Task: estimate the HSE06 result for monoclinic Al5 Ti1 (C2/m, no. 12) (remark: doubtful: it includes the strain energy of another functional's geometry).
Answer: heat of formation -0.2 eV/atom

Task: estimate the PET-OMat-S (machine-learned potential) result for ZnTiN2 (I-42d).
Answer: heat of formation -0.9 eV/atom

Q: What does RPA@r2SCAN give for tetragonal In2 Sb1 Te1 (P4/mmm, no. 123)?
A: The heat of formation is -0.2 eV/atom.

Q: What does r2SCAN+D3(BJ) give for tetragonal Cu2 Ga1 Se4 Tl1 (I4̄, no. 82) (remark: doubtful: it includes the strain energy of another functional's geometry)?
A: The heat of formation is -0.4 eV/atom.

Q: What does LDA give for triclinic Al1 In1 Li2 S3 Se1 (P1, no. 1)?
A: The heat of formation is -1.1 eV/atom.

Task: estimate the r²SCAN result for Li5Zn4 (P-3m1).
Answer: heat of formation -0.2 eV/atom

Q: What does MACE-MPA-0 (machine-learned potential) give for trigonal Al1 As1 In1 P1 (P3m1, no. 156)?
A: The heat of formation is -0.4 eV/atom.

Measurements on Ag2CdSnS4 (phase not stated) find a formation enthalpy of -383.3 kJ/mol (298 K).
Task: estimate the MS0 result for stannite Ag₂CdSnS₄.
Answer: heat of formation -0.3 eV/atom

Q: What does r²SCAN give for rhombohedral Cs1 Ir1 S2 (R3̄m, no. 166)?
A: The heat of formation is -0.8 eV/atom.

Task: estimate the LDA result for orthorhombic Co1 Ir1 Nb2 Si4 Zr2 (C222, no. 21) (remark: doubtful: it includes the strain energy of another functional's geometry).
Answer: heat of formation -0.5 eV/atom

Q: What does r2SCAN+SOC give for hexagonal C2 Ge1 In1 Mo4 (P6̄m2, no. 187)?
A: The heat of formation is -0.1 eV/atom.

Task: estimate the rev-vdW-DF2 result for orthorhombic Au1 Bi3 Cu2 Sr6 (Immm, no. 71).
Answer: heat of formation -0.6 eV/atom

Task: estimate the r²SCAN result for orthorhombic Al2 Ga1 N4 Y1 (Pmm2, no. 25).
Answer: heat of formation -1.2 eV/atom

Task: estimate the r²SCAN result for rhombohedral As1 Sn2 Te1 (R3̄m, no. 166).
Answer: heat of formation -0.1 eV/atom

Task: estimate the r2SCAN+SOC result for Mg2LaS3 (P-3m1).
Answer: heat of formation -1.8 eV/atom

Q: What does r²SCAN give for rhombohedral La1 O3 Sc1 (R3c, no. 161)?
A: The heat of formation is -3.9 eV/atom.

When N1 Ti2 (P42/mnm) is measured, the formation enthalpy is -397.4 kJ/mol (handbook value quoted as experimental).
Task: estimate the LDA result for rhombohedral N1 Ti2 (R3̄m, no. 166).
Answer: heat of formation -1.6 eV/atom

Q: What does WC give for cubic Al1 Au6 Mg1 (Fm3̄m, no. 225)?
A: The heat of formation is -0.3 eV/atom.

Q: What does rev-vdW-DF2 give for orthorhombic Ir3 Mo4 Pt1 (Fmm2, no. 42) (remark: doubtful: it includes the strain energy of another functional's geometry)?
A: The heat of formation is -0.3 eV/atom.

Task: estimate the SCAN+rVV10 result for rhombohedral Cl3 Sn1 (R3̄, no. 148).
Answer: heat of formation -1.0 eV/atom

Q: What does r²SCAN give for B7N6P (R3m)?
A: The heat of formation is -0.9 eV/atom.

Q: What does PBEsol give for cubic Hg1 In1 Ni1 Rh1 (F4̄3m, no. 216)?
A: The heat of formation is -0.1 eV/atom.

Task: estimate the GAM result for NbNi2 (Immm).
Answer: heat of formation -0.2 eV/atom

Task: estimate the MS0 result for tetragonal K5 O1 Rb1 Te2 (I4mm, no. 107).
Answer: heat of formation -1.1 eV/atom